{"compound": "Mo1 Re1", "space_group": "P3m1", "system": "8 GPa", "method": "PET-OMAD-S (machine-learned potential)", "volume [Å³ per atom]": 15}
{"compound": "GeIn3SbSe7", "space_group": "P3m1", "method": "rev-vdW-DF2", "volume [Å³ per atom]": 25}
{"compound": "Cu1 Mg14 Mn1 O16", "space_group": "P4/mmm", "method": "PBEsol", "volume [Å³ per atom]": 9}
{"compound": "Nb1 P2 Ta1", "space_group": "Pmm2", "system": "(010) plane strained biaxially by -1%", "method": "r2SCAN", "volume [Å³ per atom]": 16}
{"compound": "Cu1 Mg1 O2", "space_group": "P3m1", "method": "LDA", "remark": "doubtful", "volume [Å³ per atom]": 11}
{"compound": "Cu1 Mn1 Sb1", "space_group": "I-4m2", "system": "(110) plane strained biaxially by +1.5%", "method": "PBEsol", "volume [Å³ per atom]": 18}
{"compound": "Ag1 Br4 Cu1 Rb1", "space_group": "I-4m2", "method": "PET-OMat-S (machine-learned potential)", "volume [Å³ per atom]": 37}
{"compound": "GaInO3", "space_group": "R3c", "method": "LDA", "volume [Å³ per atom]": 11, "measured": "GaInO3 (P63/mmc): volume = 11.42 Å³/atom (diffraction)"}
{"compound": "Cd2 Mg1 Se1 Te2", "space_group": "Cm", "method": "PBE", "volume [Å³ per atom]": 34}
{"compound": "cubic PbTiO3", "system": "initialized in Pm-3m symmetry", "method": "PBE", "volume [Å³ per atom]": 13, "measured": "PbTiO3 (P4mm): volume = 12.62 Å³/atom (298 K, diffraction)"}
{"compound": "In2 O6 Sn1 Zn1", "space_group": "P-6m2", "system": "1.5 GPa", "method": "PBE", "volume [Å³ per atom]": 13}
{"compound": "Ga1 In6 N7", "space_group": "R3m", "method": "SevenNet-0 (machine-learned potential)", "volume [Å³ per atom]": 16}
{"compound": "Ge2 Ti1 Zr1", "space_group": "R-3m", "system": "[0001] axis strained uniaxially by -1.6%", "method": "PBE", "volume [Å³ per atom]": 19}
{"compound": "Cr1 Fe1 Ga2", "space_group": "P4/mmm", "method": "PBE", "volume [Å³ per atom]": 13}
{"compound": "Ge1 Hf1 O4", "space_group": "P63mc", "method": "r2SCAN", "volume [Å³ per atom]": 25, "measured": "Ge1 Hf1 O4 (I41/a): volume = 10.34 Å³/atom (diffraction)"}
{"compound": "Cd1 Hg1 S2", "space_group": "R3m", "method": "PBE", "volume [Å³ per atom]": 27}